DFT results

Calculations on an As substitutional on N (AsN) (6-fold site) in hexagonal YZn3N3 (P63/mmc, no. 194) (substitution level 1/18) with LDA yield a theoretical largest energy gap near the Fermi level of 0.506 eV and a theoretical HOMO-LUMO gap of 0.506 eV.

With PBEsol, we obtain for michenerite (PdBiTe) a near-Fermi-level density of states (DOS, window half-width ≈ 0.4 eV) of 0.443 states/eV per atom.

With AM05, we obtain for an Y substitutional on Ru (YRu) in orthorhombic RuB2 (Pmmn, no. 59) (substitution level 1/8) a near-Fermi-level density of states (DOS, window half-width ≈ 0.4 eV) of 0.306 states/eV per atom.

Calculations on Bi substituting for Fe in LiLa2FeO6 (R-3) (1 in 4) with r²SCAN+rVV10 (remark: not the ground state) yield an energy of substitution of 2.87 eV.

With r²SCAN+SOC, we obtain for rhombohedral Hf2WTiC4 (R3m, no. 160) a near-Fermi-level density of states (DOS, window half-width ≈ 0.2 eV) of 0.222 states/eV per atom.

With BEEF-vdW, we obtain for Ge substituting for Si (4-fold site) in Sr2MgAu4Si3 (P-4m2) (1 in 12) (remark: doubtful: it includes the strain energy of another functional's geometry) an energy of substitution of -0.25 eV.

With r2SCAN, we obtain for triclinic MgAlGaS2Se2 (P1, no. 1) (remark: doubtful) a harmonic average of the effective mass of holes over crystal directions of 1.376 mₑ.

Calculations on rhombohedral Ag3VSSe3 (R3m, no. 160) with LDA yield a theoretical largest energy gap near the Fermi level of 0.486 eV and a theoretical HOMO-LUMO gap of 0.486 eV.

With r2SCAN, we obtain for the (10-10) surface plane of hexagonal Ta2IrAl3 (P63/mmc, no. 194) (film thickness 8.9 Å) an avg. NN distance r_NN of 2.595 Å, a film thickness (nucleus to nucleus) of 7.651 Å and a separation of the closest pair of atoms of 2.435 Å.

With PBEsol, we obtain for the (0001) surface of TiMo4 (R-3m) (4.5 Å film) a work function Φ of 3.82 eV.

Calculations on a neutral Sc vacancy (VSc) (site 1 of 4) in orthorhombic Sc5In2AlN8 (C222, no. 21) (48-site supercell, all Δμ = 0 relative to the elemental phases) with LDA (remark: doubtful: it includes the strain energy of another functional's geometry) yield an E_f of 8.81 eV.

Calculations on the (110) surface plane of tetragonal Zr3ZnIn2 (P4/mmm, no. 123) (film thickness 8.7 Å) with MACE-MPA-0 (machine-learned potential) yield a surface energy σ of 1.32 J/m2.

With r2SCAN, we obtain for a neutral Zn vacancy (VZn) (site 2 of 2) in monoclinic CaAu6Zn6 (C2/m, no. 12) (26-site supercell, all Δμ = 0 relative to the elemental phases) an E_f of 0.78 eV.

Calculations on an Al substitutional on Sc (AlSc) (4-fold site) in tetragonal Sc5AgSe8 (I-4m2, no. 119) (substitution level 1/10) with PET-OMAD-S+D3(BJ) (machine-learned potential) yield an energy of substitution of 1.64 eV.

With PBEsol, we obtain for hexagonal Mn (P63/mmc, no. 194) a theoretical energy band gap of 0.00 eV. In the lab, Mn (P4132) shows a band gap of 0 eV (a metal, no gap).

With HSE06, we obtain for a Br substitutional on S (Br_{S}) (4-fold site) in lacunar spinel V4AlS8 (F-43m, no. 216) (substitution level 1/16) (remark: doubtful: the cell isn't fully relaxed) an energy of substitution of -4.24 eV.

With PBEsol, we obtain for rhombohedral Ti3CrN4 (R-3m, no. 166) a near-Fermi-level density of states (DOS, window half-width ≈ 0.4 eV) of 0.434 states/eV per atom, a spin polarisation in the vicinity of the Fermi level of 3.59 % and a highest spin moment of any atom of 1.936 μB.

With vdW-DF3-opt2, we obtain for the (001) surface plane of orthorhombic ZrPtGa2 (Pnma, no. 62) (film thickness 19.7 Å) a theoretical energy band gap of 0.00 eV.

Calculations on hexagonal La2RuCo3 (P63/mmc, no. 194) with r2SCAN yield a K_0 of 115 GPa.

With PBEsol, we obtain for the (100) surface plane of tetragonal TbRh2B2C (I4/mmm, no. 139) (film thickness 7.5 Å) an avg. NN distance r_NN of 1.869 Å, a film thickness (nucleus to nucleus) of 5.670 Å and a separation of the closest pair of atoms of 1.462 Å.

With r²SCAN+rVV10, we obtain for a 2D sheet of orthorhombic CdSn7O8 (Pmm2, no. 25) (N = 2 layers) an avg. NN distance r_NN of 2.167 Å, an out-of-plane distance between the outermost atoms of 7.107 Å and a mean layer spacing of 4.763 Å.

Calculations on the (010) surface of MgCdZnS3 (Imm2) (7.9 Å film) with MS2 yield an ionization potential (IP) of 6.22 eV.

Calculations on CaTiF6 (C2/m) with HSE06 yield a heat of formation of -3.83 eV per atom.

With PBEsol, we obtain for the (110) surface plane of cubic Nb2CrMn (Fm-3m, no. 225) (film thickness 6.5 Å) a near-Fermi-level density of states (DOS, window half-width ≈ 0.2 eV) of 1.052 states/eV per atom, a spin polarisation in the vicinity of the Fermi level of -16.00 % and a highest spin moment of any atom of 1.730 μB.